Within TPSS, a Ta-on-Zr substitution in t-ZrO₂ (1 in 8) is found to have a total magnetization of the cell of 0.969 Bohr magnetons and a largest single-site spin moment (m_max) of 0.630 Bohr magnetons.
Within PBE, the (100) surface of AuIn2 [P4/nmm] (5.3 Å film) is found to have a density of states within about 0.2 eV of the Fermi energy of 0.407 states/eV per atom.
Within r²SCAN, Cs₂PdI₂Br₄ [I4/mmm] is found to have a mean atomic volume of 36.8 Å³ per atom. As measured, it has a volume of 36.38 Å³/atom (diffraction).
Within PBEsol, the (001) surface of B20 CoSi [P213] (6.6 Å film) is found to have a mean distance to the closest neighbouring atom of 2.288 Å, a distance between the top and bottom atomic planes of the slab of 5.084 Å and a closest atom–atom distance of 2.268 Å.
A neutral Al vacancy in Cu2AlGaO4 [P-3m1] (32-atom cell) was studied in PBEsol, where its mean radial shift ⟨Δr⟩ of the defect's first neighbours (negative if inward) equals 0.157 Å and its maximum atomic displacement in the host lattice equals 0.160 Å.
A free-standing 2D crystal of ordered GaTe₀.₅Se₀.₅ [P6₃mc] (1 layer) was studied in r²SCAN+D3(BJ) (remark: doubtful), where its ionization energy equals 5.34 eV.
BC₂P [Pmm2] was studied in PBEsol, where its maximum phonon frequency at Γ (simulation cell) equals 1024 cm^-1.
An Au-on-Pt substitution (site 2 of 8) in ordered PtGe₀.₅Si₀.₅ [Pm] (1 in 16) was studied in vdW-DF-cx, where its density of states within about 0.4 eV of the Fermi energy equals 0.276 states/eV per atom.
Sc2InGaO6 [R3] was studied in RPBE (remark: doubtful: it includes the strain energy of another functional's geometry), where its energy relative to the composition-weighted average of ScInO₃ and ScGaO₃ in their R3̄ forms equals 8.672 meV/atom.
Within PBEsol, the B1 VC(001) surface (18.5 Å film) is found to have a density of states within about 0.2 eV of the Fermi energy of 0.542 states/eV per atom.
Within PBEsol, P substituting for Se in PdTeSe [P3m1] (16.7% P) is found to have a density of states within about 0.4 eV of the Fermi energy of 0.432 states/eV per atom.
The neutral B vacancy in TiNbB₄ [P3̄m1] (54-atom cell) was studied in LDA, where its density of states within about 0.4 eV of the Fermi energy equals 0.228 states/eV per atom.
The neutral O vacancy (next to 3 Co and 1 Mg) in MgCoO₂ [Pc] (32-atom cell) was studied in PBEsol, where its total magnetization of the cell equals 0.000 Bohr magnetons and its largest single-site spin moment (m_max) equals 2.133 Bohr magnetons.
Within PBEsol+D3, the neutral Ag vacancy in AgCuO [Cmme] (24-atom cell) is found to have a calculated largest gap near EF of 0.387 eV and a calculated energy gap between occupied and unoccupied states of 0.000 eV.
Within PET-MAD-S 1.6 (machine-learned potential), the neutral Hf vacancy (site 3 of 3) in Hf₃Zr₄Sn [Pmm2] (32-atom cell, from the pure elements) is found to have an E_form of 2.51 eV.
the Zr₃NbC₄(112̄0) surface [R3̄m] (6.6 Å film) was studied in LDA, where its E_vac − EF equals 3.22 eV.